We ran DFT-r2SCAN on a silver atom occupying a tin lattice site (site 2 of 2) in a sheet of Sn3CdO4 (16.7% Ag-doped) (remark: doubtful) and found that its work function is 5.15 eV.

We ran PBE+D3(BJ) on a neutral F interstitial in TaWS2Se2 (P3m1) (24-atom cell, from the pure elements) and found that its energy of formation is -0.67 eV.

When a selenium atom occupying a chlorine lattice site (site 4 of 4) in ordered Hf0.5Ti0.5Cl4 (P2) (1 in every 24 substituted) is calculated with PBE+D3(BJ), the substitutional energy is 2.59 eV.

Experiment gives Cu2MgO3 (Pmmn) a = 4, b = 9.35, c = 3.19 Å (diffraction, on the paper's own axes). When güggenite (Cu2MgO3) is calculated with DFT-PBE, the unit cell dimension a is 4.066 angstrom, the lattice constant b is 9.508 angstrom, the length of lattice vector c is 3.244 angstrom, the crystal density is 5.279 g cm⁻³, the mean distance to the closest neighbouring atom is 1.948 angstrom and the minimum atomic pair distance r_min is 1.912 angstrom.

We ran DFT-PBE on a (010)-oriented surface of NbLaBa2O6 (C2/m) (film 12.3 angstroms in thickness) and found that its CBM depth below vacuum is 2.46 eV.

We ran SCAN on a 2D sheet of GeSb2Te4 (R3m) (layer count 1) and found that its computed VBM–CBM gap is 0.41 eV.

Experiment gives GeS (Pnma) an electron affinity of 4.11 eV (photoemission ionisation energy minus band gap). We ran rev-vdW-DF2 on a 2D sheet of α-GeS (3 monolayers) and found that its CBM depth below vacuum is 3.78 eV.

When a neutral Si interstitial in Ge5Si3 (R3m) (32-atom cell, Si-rich) is calculated with DFT-PBEsol (remark: doubtful), the energy of formation is 3.07 eV.

When a (010)-oriented surface of PtZrSi (Pnma) (film 5.9 angstroms in thickness) is calculated with DFT-HSE06, the computed VBM–CBM gap is 0.00 eV.

Experiment gives InSe (P-6m2) an optical gap of 1.9 eV (film, 2 layers, 300 K, photoluminescence). We ran rSCAN on a 2D sheet of ε-InSe (3 monolayers) and found that its computed VBM–CBM gap is 1.19 eV.

In the lab, TiN (Fm-3m) shows a work function of 3.75 eV. We ran DFT-PBE on a (110)-oriented surface of δ-TiN (film 9.0 angstroms in thickness) and found that its work function is 3.08 eV.

When a (001) thin film of ZrC (approximately 12 Å thick, with Ta on the outermost Zr sites) is calculated with DFT-PBE, the computed VBM–CBM gap is 0.00 eV.

When Si (Fd-3m) is measured, the shear modulus is 64.1 GPa, the Young's modulus is 165 GPa (bulk), the C11 is 165.77 GPa (diamond, 298 K, p-type, 410 ohm cm, ultrasound), the C12 is 63.9 GPa (diamond, 300 K), the C44 is 79.6 GPa (cubic, single crystal, 298 K) and the Poisson's ratio is 0.27 (diamond, single crystal, 300 K). When diamond cubic Si is calculated with GFN1-xTB (tight binding), the shear modulus (VRH average) is 46.97 GPa, the modulus of elasticity (Hill average) is 118.8 GPa, the single-crystal elastic constant C11 is 129.3 GPa, the single-crystal elastic constant C12 is 61.41 GPa, the single-crystal elastic constant C44 is 58.40 GPa and the isotropic Poisson ratio (VRH) is 0.264.

We ran DFT-r2SCAN on the (11-20) surface of Cu4Al3 (R-3m) (4.0 Å film) and found that its work function is 4.43 eV.

When a 2D sheet of Mo2W2SeS3Te4 is calculated with revPBE (remark: doubtful: it includes the strain energy of another functional's geometry), the alloy formation energy referenced to the corresponding WMoS2Te2 and WMoSe2Te2 sheets is -1.836 meV atom⁻¹.

When MoN (P63/mmc) is calculated with DFT-PBE, the unit cell dimension a is 2.860 angstrom and the length of lattice vector c is 11.41 angstrom.